{"formula": "K5NaO2Po", "sg": "P4/mmm", "xc": "PET-MAD-S 1.6 (machine-learned potential)", "lowest q = 0 optical phonon frequency ν_opt (minus sign if imaginary) [cm^-1]": 62.13}
{"formula": "Mo2RhCo", "sg": "Pmmm", "xc": "DFT-HSE06", "volume [A^3/atom]": 13.4}
{"formula": "ScPd2Ga", "sg": "P4/mmm", "xc": "optB88-vdW", "DOS within ~0.2 eV of E_F [states/eV per atom]": 0.594, "⟨v_F⟩ [10⁵ m/s]": 4.610}
{"formula": "B2 Pt1", "sg": "No. 59", "xc": "DFT-HSE06", "computed bandgap energy [eV]": 0.00}
{"formula": "B1 Li2 N2 Rb1", "sg": "No. 139", "xc": "DFT-PBEsol", "computed minimum vertical band gap [eV]": 3.666}
{"formula": "HP-clinoenstatite MgSiO3", "lab value": "MgSiO3 (enstatite, orthorhombic, Pbca): density = 3.2 g/cm³", "xc": "DFT-HSE06", "unit cell dimension a [Å]": 9.425, "lattice parameter b [Å]": 8.852, "unit-cell edge length c [Å]": 5.009, "ρ [g/cm³]": 3.276, "mean nearest-neighbor separation [Å]": 1.696, "angle β between the conventional lattice vectors a and c [°]": 103.1}
{"formula": "RhPt2Zn", "sg": "I-4m2", "xc": "MS2", "volume [A^3/atom]": 14.2}
{"formula": "elpasolite Rb2KGaF6", "xc": "DD-r²SCANH", "computed bandgap energy [eV]": 11.93}
{"formula": "Hf1 Zn1 Zr1", "sg": "No. 107", "xc": "DFT (LDA)", "remark": "without LO-TO splitting", "highest optical phonon frequency at Γ [cm^-1]": 192}
{"formula": "Mg1 Ni2 Zr1", "sg": "No. 225", "xc": "DFT-PBEsol", "electron-phonon interaction constant lambda": 0.406, "electron mean free path (EMFP) at 300 K [nm]": 5.320}
{"formula": "Se1 Te2 Zn3", "sg": "No. 9", "xc": "DFT-PBEsol", "volume [A^3/atom]": 25.9}
{"formula": "Al3 B1 Ga1 P5", "sg": "No. 160", "case": "at the lattice parameters of GaAl3BAs5", "xc": "SevenNet-l3i5 (machine-learned potential)", "lowest q = 0 optical phonon frequency ν_opt (minus sign if imaginary) [cm^-1]": 63.67}
{"formula": "Cl4 Cs2 K1 Rb1", "sg": "No. 10", "xc": "DFT-PBEsol", "ε_s": 5.9}
{"formula": "Ga1 Ir2 Zn1", "sg": "No. 225", "xc": "DFT-HSE06", "DOS within ~0.2 eV of E_F [states/eV per atom]": 0.182, "⟨v_F⟩ [10⁵ m/s]": 12.69}
{"formula": "K2 S4 Zn1 Zr1", "sg": "No. 10", "xc": "DFT-PBEsol", "remark": "without LO-TO splitting", "highest optical phonon frequency at Γ [cm^-1]": 325}
{"formula": "Au4 Pb1 Sb4 Sn1", "sg": "No. 12", "xc": "PET-OMAD-S (machine-learned potential)", "v_t (polycrystal) [km s⁻¹]": 1.180, "θ_D^el [K]": 137.9}
{"formula": "H6 Mg2 Pb1", "sg": "No. 123", "xc": "DFT-PBEsol", "B_0 [GPa]": 45}
{"formula": "Al3 As1 In1 P3", "sg": "No. 156", "xc": "DFT-r2SCAN", "remark": "without LO-TO splitting", "highest optical phonon frequency at Γ [cm^-1]": 457}
{"formula": "Al2 Sr1 Zn2", "sg": "No. 139", "case": "at the lattice parameters of LaZn2Al2", "xc": "DFT-r2SCAN", "ρ × λ parallel to the c axis [10⁻¹⁶ Ω m²]": 14.36}
{"formula": "Al1 As3 Ga3 P1", "sg": "No. 25", "case": "under uniaxial strain of -1.5% in the [010] direction", "xc": "DFT-r2SCAN", "unit cell dimension a [Å]": 3.976, "lattice parameter b [Å]": 3.916, "unit-cell edge length c [Å]": 11.28, "ρ [g/cm³]": 4.648, "mean nearest-neighbor separation [Å]": 2.415, "shortest As–X distance (X in the first shell) [Å]": 2.432}
{"formula": "S2 Si1", "sg": "No. 154", "lab value": "S2 Si1 (bulk chain structure of edge-sharing tetrahedra, Ibam): highest zone-centre phonon = 630 cm⁻¹ (Raman)", "xc": "DFT-r2SCAN", "remark": "without LO-TO splitting", "highest optical phonon frequency at Γ [cm^-1]": 544}
{"formula": "Rb2Li2SnO4", "sg": "C2/m", "xc": "DFT-PBEsol", "remark": "without LO-TO splitting", "highest optical phonon frequency at Γ [cm^-1]": 636}
{"formula": "Bi1 Os1 Pd1", "sg": "No. 216", "xc": "DFT-r2SCAN", "remark": "without LO-TO splitting", "highest optical phonon frequency at Γ [cm^-1]": 176}
{"formula": "Ge2 P6 Si1 Zn3", "sg": "No. 5", "xc": "B3LYP", "v_t (polycrystal) [km s⁻¹]": 3.806, "θ_D^el [K]": 457.6}